DFT results

According to r²SCAN, ScRuRh2B (P4/mmm) has a ΔEf of -0.65 eV atom⁻¹. At the r²SCAN level, the Ni-Nb-Al compound Ni2NbAl (P63/mmc) shows a partial DOS of Ni 3d states at EF per eV and Ni atom of 0.51, a partial DOS of Nb 4d states at EF per eV and Nb atom of 0.70 and a partial DOS of Al 3p states at EF per eV and Al atom of 0.25. At the r²SCAN level, yttrium chromate(VI) (P-1) shows a VB1–VB2 splitting of 0.04 eV. According to r²SCAN, the Sc-Rh-Zn compound Sc6Rh5Zn (Immm) has an elastic constant C44 of 55.5 GPa, an elastic constant C55 of 37.9 GPa and an elastic constant C66 of 55.1 GPa. According to r²SCAN, BiB3S6 (P1) has an avg. Bader charge (Bi) of 1.33 e, an avg. Bader charge (B) of 1.59 e and an avg. Bader charge (S) of -1.02 e. According to r2SCAN+rVV10, the cesium protactinium oxide Cs5PaO6 (C2/m) has a net spin moment of 0.17 Bohr magnetons per atom. As measured, LaCrGe3 (P63/mmc) has an ordered moment of 1.25 μB (hexagonal BaNiO3-type, for Cr). At the r²SCAN level, the lanthanum chromium germanide LaCrGe3 (P63/mmc) shows a largest spin magnetic moment in an atom-centered sphere of 2.79 μ_B and an energy of the lowest competing magnetic order relative to the lowest altermagnetic order of -81 meV per magnetic atom. At the r²SCAN level, the potassium lithium plutonium sulfide KLiPuS3 (Cmcm) shows a saturation magnetization of 0.32 T. According to r2SCAN+U, Ba2CaCuCr2F14 (C2/c) has a calculated E_gap of 2.47 eV. According to r2SCAN+rVV10, Au2Sr2SbP (P-6m2) has a CIELAB lightness L* of 75, a colour parameter a* of -3, a CIE b* of 2 and a C*ab of 4. At the r2SCAN+U level, Sr2DyMoO6 (P21/c) shows a strontium electric field gradient (Vzz) of -4.97 ×10²¹ V/m², a (Vxx − Vyy)/Vzz at the Sr site of 0.41, a size of the Sr NMR quadrupolar coupling CQ of 36.6 MHz, a maximum strontium nuclear quadrupole resonance (NQR) frequency of 6.02 MHz, a molybdenum electric field gradient (Vzz) of 9.60 ×10²¹ V/m² and a (Vxx − Vyy)/Vzz at the Mo site of 0.26. At the r2SCAN+rVV10 level, Tl2Cs3I2Br5 (I4/mmm) shows a plasma energy ħω_p of 2.04 eV, a √⟨v_F²⟩ of 5.48 ×10⁵ m/s, a product of resistivity and mean free path of 68.4 ×10⁻¹⁶ Ω m², a plasma frequency along the direction where it is lowest of 0.07 eV, a largest principal plasma frequency of 2.50 eV and a resistivity × MFP along the best axis of 45.6 ×10⁻¹⁶ Ω m². At the r²SCAN level, potassium plumbate (P63/mcm) shows a K/G of 2.05, a longitudinal sound velocity of 4.46 km/s, a transverse acoustic velocity of 2.43 km/s, an average sound velocity of 2.71 km/s, a Debye temperature θD of 319 K and a κL,min of 0.81 W/mK. According to r²SCAN, the Rh-Pd-Au-Sn compound RhPdAuSn (F-43m) has a real relative permittivity (n² − k²) at 633 nm of -4.5 and an imaginary permittivity ε″ at 633 nm of 14. According to r2SCAN+rVV10, GdTbO2Br2 (P4mm) (remark: 4f levels left out) has an energy above the convex hull of 1 meV per atom, a crystal density of 6.95 g cm⁻³ and a net magnetic moment excluding Tb 4f moments of 0.00 μB per formula unit. At the r²SCAN level, the Sc-Zr-Fe compound ScZr3Fe8 (R3m) shows an average volume per atom of 14.8 Å³ per atom. At the r²SCAN level, the Ba-Ir-In-Sn compound BaIrInSn (R3m) shows a calculated band-gap energy (incl. SOC) of 0.00 eV. At the r²SCAN level, Tl2MgSe2O6 (R-3m) shows an average Bader volume of Tl of 26.2 Å^3, an average Bader volume of Mg of 4.8 Å^3, an average Bader volume of Se of 13.4 Å^3 and an average Bader volume of O of 15.0 Å^3. According to r²SCAN, the scandium silver sulfide Sc3AgS (Pnma) has an average Bader volume of Sc of 14.1 Å^3, an average Bader volume of Ag of 35.7 Å^3 and an average Bader volume of S of 24.7 Å^3. According to r²SCAN, the scandium niobium ruthenium boride ScNb2Ru5B2 (Cmmm) has an average Bader volume of Sc of 10.0 Å^3, an average Bader volume of Nb of 12.7 Å^3, an average Bader volume of Ru of 16.7 Å^3 and an average Bader volume of B of 7.7 Å^3. According to r2SCAN+U, the magnesium iron oxide Mg3FeO4 (Fmmm) has an avg. Bader charge (Mg) of 1.75 e, an avg. Bader charge (Fe) of 1.39 e and an avg. Bader charge (O) of -1.66 e. At the r²SCAN level, the Pd-Ag-Ga compound Pd4AgGa (Cmmm) shows a real relative permittivity (n² − k²) at 633 nm of -9.0 and an imaginary permittivity ε″ at 633 nm of 16. According to HSE, HfTe6Cl6 (Pbcm) has a calculated Eg^dir of 1.90 eV, a calculated band-gap energy (incl. SOC) of 1.73 eV and a calculated direct band gap with SOC of 1.78 eV. According to r²SCAN, the scandium zirconium telluride ScZrTe (P4/nmm) has an average volume per atom of 22.8 Å³ per atom. At the r²SCAN level, the strontium lanthanum nitride SrLaN4 (C2) shows a ΔEf of -0.83 eV atom⁻¹. According to r2SCAN+rVV10 shifted to the HSE06 gap, C7H3Cl2N (C2/m) has a direct optical absorption onset E_onset at 1 μm⁻¹ of 4.27 eV, a calculated blueshift of the absorption onset from the bandgap of 0.15 eV, a direct optical absorption onset E_onset at 10 μm⁻¹ of 4.35 eV, a 589 nm absorption coefficient due to k-conserving transitions of 0.00 per μm and an ideal solar conversion efficiency of a 0.5 micron thick PV cell without phonon-assisted absorption of 0.0 %. At the HSE level, germanium difluoride (C2/c) shows a calculated Eg^dir of 5.04 eV and a calculated band-gap energy (incl. SOC) of 5.00 eV. According to r²SCAN, IrCaPN (P4/nmm) has a shear modulus G of 89.5 GPa, a Young's modulus of 226 GPa, a Poisson coefficient of 0.26, a crystal density of 7.61 g cm⁻³, a bulk modulus (K) of 158 GPa and a universal anisotropy index A^U of 0.38. At the r2SCAN+U level, the calcium manganese oxide Ca5MnO6 (C2/m) shows an elastic constant C46 of 2.8 GPa. According to r2SCAN+rVV10, the copper palladium telluride Cu2PdTe6 (P-31m) has a N(EF) with SOC of 0.50 per eV per atom. According to r2SCAN+U, the strontium chromium oxide Sr2CrO4 (Pnma) has a hole effective mass along the b axis of 2.8 m0, a c-axis hole effective mass of 5.2 m0 and an effective hole mass parallel to a of 9.9 m0. According to r²SCAN, the Ti-Cr-Pt compound TiCrPt6 (P4/mmm) has a Fermi-level density of states of 0.83 per eV per atom.